Formula & Space group & Case & experiment & Method & Remark & Result \\
\hline
ordered BeCd$_{2}$Zn$_{0.5}$Hg$_{0.5}$Se$_{4}$ & Cm & - & - & TASK & - & electron effective mass 0.19 m_e \\
intermetallic RhAl$_{3}$ & Pm$\bar{3}$m & gallium incorporated on the aluminum sublattice (Ga$_{Al}$), 1 in 24 & - & PBE & - & density of states within about 0.4 eV of the Fermi level 0.316 states/eV per atom \\
silicon dioxide (SiO$_{2}$) & Cc & - & volume 14.65 Å³/atom (diffraction) & PET-MAD-S 1.6 (machine-learned potential) & - & volume 15.0 Å³/atom \\
WSSe & Pm & - & WSSe (P3m1): optical gap 1.89 eV (film, 1 layer, 4 K, reflectance contrast and photoluminescence) & LDA & - & calculated widest gap near the Fermi level 0.863 eV; calculated gap between filled and empty levels 0.863 eV \\
low-temperature covellite (copper monosulfide) & - & (001) slab, 13.7 Å film & - & PBEsol & - & work function 3.18 eV \\
Ni2SiGe & Pmc21 & (010) surface, 17.3 Å film & - & RPBE & doubtful: it includes the strain energy of another functional's geometry & surface energy 1.71 J/m2 \\
(001)-oriented β-zirconium monosilicide surface & - & 9.4 Å film & - & LDA & - & density of states within about 0.2 eV of the Fermi level 0.334 states/eV per atom \\
ordered Mg$_{0.5}$Hg$_{0.5}$O & P3m1 & - & - & PBEsol & - & lattice constant a 3.373 Å; lattice constant c 5.844 Å; density 7.407 g/cm³; mean distance to the nearest neighbour 2.029 Å; shortest distance between two atoms 1.941 Å \\